First-principles data

Calculations on SnMgSeTe (space group P6̄m2) with DFT-LDA yield a volume of 34.6 Å³ per atom. With PBE+D3(BJ), we obtain for ordered CdI₁.₅Cl₀.₅ (space group R3̄m) (under biaxial strain of +1.6% in the (0001) plane, other dimensions fixed) a static permittivity of 9.9. With GFN1-xTB (tight binding), we obtain for SnSi₃C₂Ge₂ (space group Cm) (+2% uniaxial strain parallel to [001]) a volume of 17.1 Å³ per atom. Experimentally, CoBaO3 (P-6m2) has a volume of 13.11 Å³/atom (diffraction). With GGA-PBEsol, we obtain for hexagonal CoBaO₃ a volume of 12.9 Å³ per atom. Calculations on AlGa₂As₃ (space group P3m1) (under biaxial strain of -2.25% in the (0001) plane, other dimensions fixed) with PBE0@PBE yield a theoretical band gap of 2.44 eV. Calculations on ordered Cd₀.₇₅Zn₀.₂₅Se (space group P3m1) (+1.5% uniaxial strain parallel to [112̄0]) with HSE06 hybrid DFT yield a theoretical band gap of 1.68 eV. With DFT-LDA, we obtain for MgCdSTe (space group R3m) a mean electron mass of 0.11 electron masses. Calculations on SnNiLiO₄ (space group Imma) with r2SCAN meta-GGA yield a net moment of 0.14 μB per atom. Calculations on ordered Si₀.₁₂₅Ge₀.₈₇₅ (space group P4̄3m) with DFT-LDA yield a theoretical band gap of 0.35 eV. Calculations on Al₃Co₃MoTi (space group R3̄m) with MACE-MPA-0 (machine-learned potential) (remark: without LO-TO splitting) yield a top optical phonon of 381 cm⁻¹. With PET-OMat-S (machine-learned potential), we obtain for ZrSi (space group Cmmm) a lowest optical phonon at the zone centre (negative if imaginary) of 123.2 cm⁻¹. Calculations on a 2D form of Sn₂TiZrS₈ (ε_biax = +3% in plane) with GGA-PBE yield a mean distance to the nearest neighbour of 2.535 Å, a height between the outermost atoms of 2.875 Å, a shortest distance from S to its first shell of neighbours of 2.477 Å and a longest distance from S to its first shell of neighbours of 2.662 Å.